Computed values

Crystal  Symmetry  Case  Method  Remark  Calculated direct gap Eg,dir [eV]  measured
Zn3TeO6  R3  -  HSEsol  -  3.062  -
SnSiC2  P-4m2  +0.5% biaxial strain in the (100) plane  GW (G₀W₀@PBE)  -  2.607  -
CdZnSSe  P3m1  -1.2% uniaxial strain along [0001]  HSE06@PBE  -  2.351  Cd0.5Zn0.5S0.5Se0.5 (wurtzite, P63mc): band gap 2.45 eV (film, 300 K, optical transmission)
trigonal tellurium  -  -1% (0001) biaxial strain  GGA-PBE  doubtful: the gap is so narrow that the bands may be crossed or inverted  0.127  unstrained Te (trigonal, P3121): band gap 0.32 eV (quoted from earlier literature)
BC2N  Pmm2  -1.5% biaxial strain in the (100) plane  GW (G₀W₀@PBE)  -  3.332  -
TiZrS₄  #125  -  B3LYP  -  1.599  -
TiSiC₂  #186  constrained to the HfSiC₂ lattice  GW (G₀W₀@PBEsol)  -  1.769  -
SnPbCs₂Cl₆  #123  constrained to the Cs₂PbSnBr₆ lattice  GGA-PBE  -  1.953  -
B3N2P  Cm  +2.4% uniaxial strain along [010]  HSE06@PBE  -  2.489  -
Zr2Se3S  Cm  +0.5% biaxial strain in the (100) plane  GFN1-xTB (tight binding)  doubtful: it relaxed to a cell whose proportions differ from the given one's by over 8%  0.089  -
Ga₃ScCdMgO₈  #160  -  GGA-PBEsol  -  2.398  -
SnMgO₂  #129  -  LDA  -  1.785  -
B₂NP  #156  -  GGA-PBE  -  0.920  -
Ba₄Se₃S  #221  -  LAK  -  2.581  -
HfSiN₂O  #9  constrained to the GeSiN₂O lattice  GGA-PBE  -  3.778  -
W₃S₄Se₂  -  2D sheet  GGA-PBEsol  -  1.869  -
PtHfS₄  #10  -2.4% (100) biaxial strain  HSE06@PBE  -  1.716  -
GaCdS₂Cl  #10  -  HSE06@PBE  -  1.522  -
ZnPbSSe  #156  -  LDA  -  1.292  -
In₃BP₄  #215  pressure: 0.5 GPa  HSE06@PBE  -  1.709  -
SnHf₂Sr₃O₉  #123  -  SCAN  -  4.036  -
AlGaSb₂  #160  -  AM05  -  0.358  -
Na3HF2  C2/m  -  HSE06@PBE  -  5.386  -
lead(II) oxide  -  2D sheet  GLLB-SC  -  4.622  -
Si₃CO₈  #5  -  GW (G₀W₀@PBE)  -  8.926  -
MgZnO2  P3m1  -1.6% uniaxial strain along [0001]  GGA-PBE  -  1.745  MgZnO2 (alloy, P63mc): band gap 4.5 eV (film)
SnSi₃  #164  -  PBE0  -  1.292  -
W₄SeS₇  #8  -3% (100) biaxial strain  PBE0@PBE  -  2.519  -
Ge₄S₂SeTe  #6  -2% (001) biaxial strain  LDA  doubtful: the gap is so narrow that the bands may be crossed or inverted  0.128  -
potassium niobate  #38  -  HSE06@PBE  -  4.915  -
BTO  #6  +0.5% (001) biaxial strain  GLLB-SC  -  4.050  unstrained BaTiO3 (tetragonal, P4mm): smallest direct gap 3.05 eV (single crystal, 298 K, from k^2 extrapolation, optical absorption edge)
Ge2Si3C5  P3m1  +1.5% biaxial strain in the (0001) plane  GGA-PBE  -  3.207  -